Simulation summary

a photovoltaic cell's simulation (drift-diffusion, with HSE06's gap and AMSET on r2SCAN's bands) gives Cu2CdSiS4 [Pmn21] a power conversion efficiency under 520 nm laser illumination of 21.9 %, a J–V curve fill factor at a laser wavelength of 520 nm of 49 %, a short-circuit current per unit incident power under 520 nm laser illumination of 247 mA/W and an open-circuit voltage (V_OC) at a laser wavelength of 520 nm of 1.80 V.
r2SCAN, from the Fermi surface predicts that MnTa [Pm-3m, #221] has a mean plasma energy ħω_p of 4.57 eV.
r2SCAN+U predicts that CuMnTeO6 [Pc] has a crystallographic density D_x of 6.10 g/cm3 and an energy relative to competing phases of 11 meV/atom.
r2SCAN meta-GGA gives a NaPZn(001) slab [P4/nmm, #129] an E_surf of 0.30 J/m2.
Experiment gives GeV4S8 (F-43m) a band gap of 0.35 eV (cubic lacunar spinel, single crystal, 300 K, infrared reflectivity). HSEsol gives GeV4S8 [F-43m] a calculated energy band gap of 0.98 eV.
r2SCAN meta-GGA gives AlFeGa4 [I4/mcm, #140] a cell volume per atom of 15.8 Å^3/atom.
r2SCAN meta-GGA gives NZnZr2 [P63/mmc, #194] a G-modulus of 80 GPa and a Young's modulus (Y) of 201 GPa.
r2SCAN meta-GGA predicts that CaNi2P4 [Fddd, #70] has a cell volume per atom of 16.1 Å^3/atom.
r2SCAN meta-GGA predicts that a Cu4Hf3(110) slab [I4/mmm, #139] has an E_surf of 1.83 J/m2.
r2SCAN+rVV10 predicts that MgSnF6 (magnesium hexafluorostannate) [R-3, #148] has a G-modulus of 34 GPa and a Young's modulus (Y) of 74 GPa.
r2SCAN meta-GGA gives CoMn3Si [P213, #198] a crystallographic density D_x of 6.76 g/cm3, an energy relative to competing phases of 42 meV/atom, a cohesive energy per atom of 4.10 eV/atom and a D(E_F) of 0.50 per eV per atom.
HSE06 hybrid DFT predicts that AsCa4I5 [C2/m, #12] has a calculated smallest direct gap of 2.83 eV.